Computed values

Crystal & Symmetry & System & experiment & Method & Remark & Result \\
\hline
LuMgNO & P4/mmm & +2% biaxial strain in the (110) plane & - & r2SCAN & - & energy relative to the unstrained cell 10.95 meV/atom; mean in-plane stress, positive in tension 7.035 GPa \\
YGaCO & R$\bar{3}$m & on the lattice of YAlCO & - & HSE12 & without LO-TO splitting & highest zone-center phonon frequency 708 cm⁻¹ \\
SrCu$_{2}$O$_{2}$ & I4$_{1}$/amd & +2% uniaxial strain along [001], other dimensions held & - & TM & - & energy relative to the unstrained cell 2.991 meV/atom; uniaxial stress, positive in tension 3.867 GPa \\
ordered In$_{0.25}$Al$_{0.75}$As$_{0.5}$Sb$_{0.5}$ & R3m & -1.5% biaxial strain in the (0001) plane & - & PBEsol & - & calculated smallest direct gap 0.393 eV \\
hexagonal-diamond Ge & - & - & highest zone-centre phonon 299 cm⁻¹ (4-layer polytype, powder, Raman) & GFN1-xTB (tight binding) & without LO-TO splitting & highest zone-center phonon frequency 231 cm⁻¹ \\
Hg$_{3}$BeSeTe$_{3}$ & Pmm2 & - & - & r2SCAN & - & formation energy -0.26 eV per atom \\
RbNa$_{2}$P & R$\bar{3}$m & - & - & r2SCAN & - & hole mass (harmonic mean over directions) 0.401 m_e \\
A15 V3Au & Pm-3n & - & - & MACE-MPA-0 (machine-learned potential) & - & lowest optical phonon at the zone centre (negative if imaginary) 72.66 cm⁻¹ \\
Sn$_{3}$Se$_{4}$Te$_{2}$ & P3m1 & at 3 GPa & - & rVV10 & doubtful: it relaxed to a cell whose proportions differ from the given one's by over 8% & volume 26.7 Å³ per atom \\
MgIn$_{2}$SnO$_{6}$ & R3 & +1% uniaxial strain along [1-100] & - & r2SCAN & - & energy relative to the unstrained cell 0.789 meV/atom; uniaxial stress, positive in tension 2.111 GPa \\
ordered RbMg$_{0.5}$Cd$_{0.5}$As & P$\bar{4}$m2 & - & - & MS2 & - & calculated smallest direct gap 0.817 eV \\
Mg$_{2}$ZnO$_{3}$ & Cc & +2.4% biaxial strain in the (001) plane & - & rigid-ion Morse (force field) & - & energy relative to the unstrained cell 9.356 meV/atom; mean in-plane stress, positive in tension 5.119 GPa \\
ordered Al$_{0.5}$In$_{0.5}$N & P$\bar{4}$m2 & +3% uniaxial strain along [100], other dimensions held & - & r2SCAN+D3(BJ) & without LO-TO splitting & highest zone-center phonon frequency 628 cm⁻¹ \\
TiPtCu4 & F-43m & - & - & PET-OMat-S (machine-learned potential) & without LO-TO splitting & highest zone-center phonon frequency 375 cm⁻¹ \\
Sr$_{2}$HgO$_{3}$ & R$\bar{3}$m & - & - & r2SCAN & - & mean distance to the nearest neighbour 2.261 Å; lattice constant a 3.753 Å; lattice constant c 28.20 Å; mean distance from the Sr site to its 6 nearest neighbours 2.559 Å \\
ordered Hf$_{0.2}$Ti$_{0.8}$S$_{2}$ & C2/m & +1.6% biaxial strain in the (001) plane & - & r2SCAN+rVV10 & - & calculated band gap 0.37 eV \\